First-principles data

3R-GaSe, atomically thin sheet, layer count 1
functional: HSE06@PBE
ionization energy: 6.3 eV
measured: GaSe (P-6m2): ionisation energy 5.4 eV (ultraviolet photoemission in ultrahigh vacuum)

Ge2SSe [Pmc21], sheet, 2 layers
functional: DFT (LDA)
remark: doubtful
ionization energy: 4.9 eV
measured: Ge2SSe (alloy, Pnma): ionisation energy 5.6 eV (XPS)

2H-WSSe [P63mc], sheet, 2 layers
functional: r2SCAN+D3(BJ)
remark: doubtful
ionization energy: 4.5 eV

HfSiO4 [I41/amd], (110) surface, 4.7 Å film
functional: DFT (LDA)
ionization energy: 8.1 eV

GeSe2 [I-42d], (110) surface, 10.7 Å film
functional: DFT-PBE
ionization energy: 6.1 eV

Ga2 S1 Se1 [No. 164], atomically thin sheet, 3 ML
functional: HSE06@PBE
remark: doubtful
ionization energy: 6.1 eV

(100) La1 O8 Si2 Ta1 surface [No. 119], 3.4 Å thin film
functional: DFT-PBEsol
ionization energy: 6.7 eV

(100) Hf1 O4 Zr1 surface [No. 59], 5.4 Å thin film
functional: DFT-PBE
ionization energy: 4.8 eV

Pt1 S2 Se2 Sn1 [No. 6], atomically thin sheet, 3 ML
functional: DFT-r2SCAN
remark: doubtful
ionization energy: 6.2 eV

(11-20) C1 Ge2 Sn3 surface [No. 156], 4.1 Å thin film
functional: DFT-PBEsol
ionization energy: 4.6 eV

(11-20) Mg1 Te3 Zn2 surface [No. 156], 8.7 Å thin film
functional: DFT-PBE
ionization energy: 5.4 eV

(11-20) Al1 N2 Sc1 surface [No. 160], 6.6 Å thin film
functional: BLYP
ionization energy: 4.1 eV

(11-20) C4 Si3 Sn1 surface [No. 156], 8.1 Å thin film
functional: PBE+D3
ionization energy: 4.9 eV

10H-PbI2 [P3m1], sheet, 2 layers
functional: PBE+D3(BJ)
ionization energy: 6.3 eV

Bi3 Sb1 Te6 [No. 8], atomically thin sheet, 3 ML
functional: rVV10
remark: doubtful
ionization energy: 5.2 eV

InGa2AsSb2 [P3m1], (11-20) surface, 6.5 Å film
functional: PBE+D4
ionization energy: 4.6 eV

(010) Co1 Ga1 Na2 O4 surface [No. 12], 5.9 Å thin film
functional: DFT-HSE06
ionization energy: 5.4 eV

Mo1 O6 W1 [No. 31], atomically thin sheet, layer count 1
functional: r2SCAN0
remark: doubtful
ionization energy: 9.9 eV

SrCaSTe [R3m], (11-20) surface, 8.8 Å film
functional: PW91
ionization energy: 4.1 eV

Ga1 In1 Se2 [No. 160], atomically thin sheet, layer count 1
functional: DFT (LDA)
remark: doubtful
ionization energy: 6.1 eV

(101) tetragonal ZrO2 surface, 5.9 Å thin film
functional: DFT-PBEsol
ionization energy: 6.7 eV

InS [P-6m2], sheet, 2 layers
functional: r2SCAN+D3(BJ)
ionization energy: 6.4 eV

Mg2Si [Fm-3m], (111) surface, 14.6 Å film
functional: RPBE
ionization energy: 3.2 eV

Mo1 S2 Te2 W1 [No. 8], atomically thin sheet, layer count 1
functional: HSE06@PBE
ionization energy: 5.2 eV

Se6 Ti1 Zr2 [No. 12], atomically thin sheet, 2 ML
functional: r2SCAN+D3(BJ)
ionization energy: 5.7 eV

(10-10) F6 Hf1 Li2 surface [No. 162], 17.2 Å thin film
functional: DFT-PBEsol
ionization energy: 8.8 eV

(11-20) C1 In2 S1 surface [No. 156], 5.7 Å thin film
functional: rSCAN
ionization energy: 4.9 eV

Cl2 I1 P3 Zn6, atomically thin sheet
functional: DFT-PBEsol
remark: doubtful
ionization energy: 3.9 eV

AlBN2 [P3m1], (11-20) surface, 7.2 Å film
functional: HSE06@PBE
ionization energy: 5.8 eV

(10-10) wurtzite GaAs surface [No. 186], 3.5 Å thin film
functional: DFT-PBE
ionization energy: 5.2 eV
measured: GaAs (F-43m): ionisation energy 5.47 eV (vacuum-cleaved surface)

Bi1 Sb4 Sc3 Se4 Te8, atomically thin sheet
functional: DFT-PBE
remark: doubtful
ionization energy: 5.4 eV

Sb2 Se1 Te2 [No. 160], atomically thin sheet, layer count 1
functional: PBE+D4
remark: doubtful
ionization energy: 5.4 eV